MgAl2GeO6 (space group R3)
functional: r²SCAN
remark: without LO-TO splitting
highest zone-center phonon: 741 cm-1

SrMoO4 (space group I4_1/amd)
functional: r²SCAN+rVV10
formation energy: -2.8 eV/atom
observed: SrMoO4 (I41/a): formation enthalpy = -2.667 eV/atom

YSbO3 (space group R3m), at 1.5 GPa
functional: GGA-PBEsol
static dielectric constant: 9

Hf2RuN3 (space group Immm), on the lattice of Hf2NbN3
functional: GGA-PBEsol
remark: without LO-TO splitting
highest zone-center phonon: 598 cm-1

VNi (space group P21/m), +0.8% uniaxial strain along [010]
functional: MEAM (force field)
lowest optical phonon at the zone centre (negative if imaginary): 156.8 cm⁻¹

Ti2N2O (space group I4/mmm)
functional: GGA-PBEsol
bulk modulus: 180 GPa

alpha-FeSi2
functional: GGA-PBEsol
volume: 12 Å³/atom
observed: volume = 12.47 Å³/atom (diffraction)

Ca4SnTe5 (space group I4/mmm)
functional: DSH
calculated smallest direct gap: 1.105 eV

PbB2SiO6 (space group R-3)
functional: DD-r²SCANH
calculated band gap: 7.1 eV

L10 FePt
functional: MACE-MPA-0 (machine-learned potential)
volume: 14 Å³/atom
observed: volume = 13.70 Å³/atom (diffraction)

MgAg5 (space group F-43m)
functional: r²SCAN-L
volume: 19 Å³/atom

Cs2LiBiCl6 (space group Fm-3m)
functional: HSE
lowest optical phonon at the zone centre (negative if imaginary): 29.77 cm⁻¹

MnCoZn4 (space group P4/mmm)
functional: SevenNet-l3i5 (machine-learned potential)
remark: doubtful: it relaxed to a cell whose proportions differ from the given one's by over 8%
elastic constant C44: 9.60 GPa
Poisson's ratio (Hill average): 0.420
longitudinal speed of sound in a polycrystal: 4.022 km/s
transverse speed of sound in a polycrystal: 1.493 km/s
elastic Debye temperature: 211.2 K

Cd3SSe2 (space group Cmc21)
functional: GGA-PBEsol
remark: without LO-TO splitting
highest zone-center phonon: 275 cm-1

Ti2Ag (space group I4/mmm)
functional: optB88-vdW
density of states within about 0.2 eV of the Fermi level: 0.820 states/eV per atom
mean Fermi velocity: 3.042 10⁵ m/s

CaAuP (space group P6_3/mmc)
functional: r²SCAN
shear modulus (Hill average): 39.07 GPa
Young's modulus (Hill average): 100.3 GPa
elastic constant C11: 171.4 GPa
elastic constant C12: 81.55 GPa
elastic constant C13: 35.92 GPa
elastic constant C33: 96.12 GPa

La2AgCu (space group P4/mmm)
functional: GGA-PBEsol
lowest optical phonon at the zone centre (negative if imaginary): 68.32 cm⁻¹

ordered PbGe1.5Si1.5 (space group Amm2)
functional: HSE
volume: 26 Å³/atom

WPt (space group P4/nmm)
functional: DFT-LDA
formation energy: -0.2 eV/atom

RaSrO2 (space group R-3m)
functional: GGA-PBEsol
static dielectric constant: 39

GaAl2N3 (space group P6_3mc), at 16 GPa
functional: GGA-PBEsol
volume: 10 Å³/atom

Ti6RhTe2 (space group P-62m)
functional: mBEEF
calculated band gap: 0.0 eV

LaBiAl2O6 (space group R3), +1% biaxial strain in the (0001) plane
functional: GGA-PBEsol
lowest optical phonon at the zone centre (negative if imaginary): 86.03 cm⁻¹
mean electronic relative permittivity: 5.605
long-wavelength refractive index (mean over directions): 2.368
birefringence (extraordinary less ordinary index): -0.035

Co3Cd2B2 (space group Cmmm)
functional: GGA-PBEsol
volume: 11 Å³/atom

La3Te2S (space group C2/m)
functional: r²SCAN
density of states within about 0.4 eV of the Fermi level: 0.640 states/eV per atom

Pd2PtTe3Se3 (space group R3)
functional: WC
volume: 22 Å³/atom

RbClF6 (space group R-3m)
functional: r²SCAN
formation energy: -1.3 eV/atom

MgY2HfO6 (space group R-3)
functional: MACE-MPA-0 (machine-learned potential)
bulk modulus: 101 GPa

ZrNbAl6 (space group Cmmm)
functional: GGA-PBEsol
density of states within about 0.2 eV of the Fermi level: 0.272 states/eV per atom
shear modulus (Hill average): 100.2 GPa
Young's modulus (Hill average): 235.3 GPa
Poisson's ratio (Hill average): 0.174
longitudinal speed of sound in a polycrystal: 7.621 km/s
transverse speed of sound in a polycrystal: 4.787 km/s

CsGaSe2-mC16 (space group C2/c), on the lattice of CsAlSe2
functional: GGA-PBEsol
remark: without LO-TO splitting
highest zone-center phonon: 287 cm-1

ScZr2ZnCu2Al3 (space group Amm2)
functional: r²SCAN
remark: doubtful
electron-phonon coupling constant λ: 0.181
electrons' mean free path at 300 K: 8.197 nm

CdAlSbSe (space group R3m), -1% biaxial strain in the (0001) plane
functional: r²SCAN
volume: 29 Å³/atom